Computed values

* 3C-AlN: DFT-PBEsol shear modulus (Hill average) 120.2 GPa, Young's modulus (Hill average) 300.6 GPa, elastic constant C11 287.2 GPa, elastic constant C12 157.8 GPa, elastic constant C44 181.6 GPa [lab value: AlN (P63mc): shear modulus 131 GPa, Young's modulus 300 GPa (ceramic, 95% purity, zero open porosity)]
* AlB2-type TiB2, -3% biaxial strain in the (0001) plane: RPBE density of states within about 0.2 eV of the Fermi level 0.123 states/eV per atom, Drude plasma energy (mean over directions) 3.840 eV, Drude plasma energy (in the basal plane) 3.875 eV, Drude plasma energy (along c) 3.769 eV, resistivity times mean free path, ρλ (mean over directions) 22.10 10⁻¹⁶ Ω m², resistivity times mean free path, ρλ (in the basal plane) 21.28 10⁻¹⁶ Ω m²
* monoclinic Ca6AsP2I3 [C2/m]: DFT-PBEsol density 3.611 g/cm³, mean distance to the nearest neighbour 2.954 Å, lattice constant a 7.407 Å, lattice constant b 12.83 Å, lattice constant c 7.742 Å, β of the conventional cell 108.6 °
* tetragonal TiAgIr2 [P4/mmm]: DFT-r2SCAN resistivity times mean free path, ρλ (mean over directions) 10.18 10⁻¹⁶ Ω m², resistivity times mean free path, ρλ (in the basal plane) 8.985 10⁻¹⁶ Ω m², resistivity times mean free path, ρλ (along c) 13.84 10⁻¹⁶ Ω m², Poisson's ratio (Hill average) 0.300, longitudinal speed of sound in a polycrystal 5.117 km/s, transverse speed of sound in a polycrystal 2.735 km/s
* CsCl-type LiAg [Pm-3m]: DFT-r2SCAN electron-phonon coupling constant λ 0.410, electrons' mean free path at 300 K 14.20 nm
* rock-salt ScN [Fm-3m], at 1.5 GPa: DFT-r2SCAN theoretical band gap 0.34 eV [lab value: ScN (rock salt, Fm-3m) at ambient pressure: band gap 1.2 eV (ARPES)]
* rhombohedral InAlN2 [R3m]: PET-OMAD-S (machine-learned potential) volume 12.9 Å³ per atom
* zincblende GaN: PET-MAD-S 1.6 (machine-learned potential) volume 11.4 Å³ per atom [lab value: GaN (P63mc): volume 11.52 Å³/atom (diffraction)]